In experiments on CaWO4 (I41/a), the formation enthalpy is -392.5 kcal/mol, or -2.837 eV/atom (298 K).
Task: estimate the revTPSS result for CaWO4 (I41/a).
Answer: formation energy -2.61 eV/atom

Task: estimate the revPBE+D3 result for xenotime yttrium orthophosphate (I4_1/amd, tetragonal) (remark: the highest polar mode's).
Answer: TO phonon at Γ 1027 cm⁻¹

Q: What does MS2 give for thiospinel CuRh2S4?
A: The net magnetic moment is 0.00 μB/atom.

Experimentally, Tl2SnS3 (C2/m) has a band gap of 1.44 eV (monoclinic).
Task: estimate the an optimally tuned hybrid with spin-orbit coupling result for Tl2SnS3 (C2/m, monoclinic) (on the r2SCAN+rVV10 structure).
Answer: calculated least direct gap 1.67 eV

When Ti2Ag (I4/mmm) is measured, the formation enthalpy is -6.901 kJ/mol (powder, direct synthesis calorimetry).
Task: estimate the revPBE+D3 result for Ti2Ag (I4/mmm, tetragonal).
Answer: formation energy -0.06 eV/atom

Experiment gives Cs2MgSn3Se8 (P212121) a = 7.905, b = 12.766, c = 18.474 Å (293 K, diffraction, on the paper's own axes).
Q: What does HSE06+D3 give for Cs2MgSn3Se8 (P212121)?
A: The lattice constant a is 7.813 Å, the lattice constant b is 12.392 Å and the lattice constant c is 18.262 Å.

In the lab, MnB2 (P6/mmm) shows a volume of 7.92 Å³/atom (diffraction).
Task: estimate the GGA-PBE result for AlB2-type manganese diboride.
Answer: volume 7.7 Å³/atom

Q: What does r²SCAN give for LaAu (Pnma, orthorhombic)?
A: The volume is 27.7 Å³/atom.